Simulation summary

crystal & space group & case & experiment & method & result \\
\hline
Y4OS3 & Cmmm & - & - & MACE-MPA-0 (machine-learned potential) & lowest Γ-point phonon frequency excluding acoustic modes (imaginary reported as negative) 83.31 cm-1 \\
CuLiS & P$\bar{6}$m2, hexagonal & - & - & LDA & lowest Γ-point phonon frequency excluding acoustic modes (imaginary reported as negative) 133.8 cm-1 \\
Cd6STe5 & C222 & - & - & GGA-PBEsol & lowest Γ-point phonon frequency excluding acoustic modes (imaginary reported as negative) 32.63 cm-1 \\
MgLaZnIn2 & I-4m2 & - & - & PET-MAD-S 1.6 (machine-learned potential) & lowest Γ-point phonon frequency excluding acoustic modes (imaginary reported as negative) 59.14 cm-1 \\
Zn$_{2}$Ti$_{3}$Ge & P4/mmm, tetragonal & - & - & GGA-PBEsol & lowest Γ-point phonon frequency excluding acoustic modes (imaginary reported as negative) 94.90 cm-1 \\
Al$_{4}$InN$_{5}$ & R3m, rhombohedral & - & - & PET-OMat-S (machine-learned potential) & lowest Γ-point phonon frequency excluding acoustic modes (imaginary reported as negative) 89.18 cm-1; lattice thermal conductivity (κ$_{xx}$ + κ$_{yy}$ + κ$_{zz}$)/3 at 300 K 78.51 W/m·K; phonon thermal conductivity perpendicular to the c-axis at 300 K 105.3 W/m·K; c-axis lattice thermal conductivity at 300 K 24.83 W/m·K; direction-averaged lattice contribution to the thermal conductivity at 300 K with every element isotopically pure 78.86 W/m·K \\
Al2CO & R-3m & +2% biaxial strain in the (11-20) plane & - & GGA-PBEsol & lowest Γ-point phonon frequency excluding acoustic modes (imaginary reported as negative) 138.9 cm-1 \\
ZrZnCu$_{2}$Se$_{4}$ & I$\bar{4}$2m, tetragonal & strained +1.5% in shear between [001] and [100] & - & r²SCAN & lowest Γ-point phonon frequency excluding acoustic modes (imaginary reported as negative) 52.61 cm-1 \\
ZnCu$_{2}$GeTe$_{4}$ & I$\bar{4}$2m, tetragonal & - & thermal conductivity = 3.8 W/(m K) (295 K, less the electrons' part, room-temperature lattice conductivity) & GGA-PBEsol & lowest Γ-point phonon frequency excluding acoustic modes (imaginary reported as negative) 51.28 cm-1; lattice thermal conductivity (κ$_{xx}$ + κ$_{yy}$ + κ$_{zz}$)/3 at 300 K 10.53 W/m·K; phonon thermal conductivity perpendicular to the c-axis at 300 K 11.03 W/m·K; c-axis lattice thermal conductivity at 300 K 9.550 W/m·K; direction-averaged lattice contribution to the thermal conductivity at 300 K with every element isotopically pure 10.83 W/m·K \\
Pt$_{2}$YCa & P4/mmm, tetragonal & +1.5% strain applied along the [001] axis & - & HSE & lowest Γ-point phonon frequency excluding acoustic modes (imaginary reported as negative) 69.03 cm-1 \\
ZrPd2 & I4/mmm & - & - & r²SCAN & lowest Γ-point phonon frequency excluding acoustic modes (imaginary reported as negative) 127.5 cm-1 \\
MgNaKTe$_{2}$ & I$\bar{4}$m2, tetragonal & - & - & GGA-PBEsol & lowest Γ-point phonon frequency excluding acoustic modes (imaginary reported as negative) 41.82 cm-1; direction-averaged optical dielectric constant 5.172; n$_{avg}$ (long-wavelength limit, mean over directions) 2.274 \\
K$_{6}$OTe$_{2}$ & Fm$\bar{3}$m, cubic & - & - & SevenNet-l3i5 (machine-learned potential) & lowest Γ-point phonon frequency excluding acoustic modes (imaginary reported as negative) 22.56 cm-1 \\
Cu$_{4}$AuHf & F$\bar{4}$3m, cubic & - & - & PET-OMat-S (machine-learned potential) & lowest Γ-point phonon frequency excluding acoustic modes (imaginary reported as negative) 98.22 cm-1 \\
MoInO$_{4}$F & C2/m, monoclinic & - & - & GGA-PBEsol & lowest Γ-point phonon frequency excluding acoustic modes (imaginary reported as negative) 23.15 cm-1; direction-averaged optical dielectric constant 3.032; n$_{avg}$ (long-wavelength limit, mean over directions) 1.741 \\
trichloroborane & P6$_{3}$/m, hexagonal & under 2 GPa pressure & - & PBEsol+D3 & lowest Γ-point phonon frequency excluding acoustic modes (imaginary reported as negative) 69.16 cm-1 \\
Cd$_{3}$Mg$_{2}$Se$_{3}$Te$_{2}$ & R3m, rhombohedral & -3.6% uniaxial deformation along [0001], cell otherwise fixed & - & SevenNet-0 (machine-learned potential) & lowest Γ-point phonon frequency excluding acoustic modes (imaginary reported as negative) 21.21 cm-1 \\
V$_{2}$Ti$_{2}$C$_{3}$N & Cmmm, orthorhombic & - & - & PET-MAD-S 1.6 (machine-learned potential) & lowest Γ-point phonon frequency excluding acoustic modes (imaginary reported as negative) 158.7 cm-1 \\
Ga$_{4}$BSb$_{5}$ & Imm2, orthorhombic & - & - & r²SCAN & lowest Γ-point phonon frequency excluding acoustic modes (imaginary reported as negative) 50.81 cm-1 \\
CdZn$_{2}$Ti$_{3}$ & Cmmm, orthorhombic & keeping the Ti$_{3}$Zn$_{2}$Ga lattice & - & HSE & lowest Γ-point phonon frequency excluding acoustic modes (imaginary reported as negative) 129.2 cm-1 \\
HgCd$_{4}$Se$_{2}$Te$_{3}$ & Imm2, orthorhombic & - & - & PET-OMat-S (machine-learned potential) & lowest Γ-point phonon frequency excluding acoustic modes (imaginary reported as negative) 23.54 cm-1 \\
Zn$_{7}$Se$_{6}$Te & R3m, rhombohedral & - & - & MACE-MPA-0 (machine-learned potential) & lowest Γ-point phonon frequency excluding acoustic modes (imaginary reported as negative) 25.22 cm-1 \\
Hg$_{3}$ZnS$_{3}$Te & Pmn2$_{1}$, orthorhombic & - & - & Stillinger-Weber (force field) & lowest Γ-point phonon frequency excluding acoustic modes (imaginary reported as negative) 48.06 cm-1 \\
FeLiF$_{6}$ & R$\bar{3}$, rhombohedral & strained +1.8% in shear between [0001] and [11$\bar{2}$0] & - & GGA-PBEsol & lowest Γ-point phonon frequency excluding acoustic modes (imaginary reported as negative) 80.66 cm-1 \\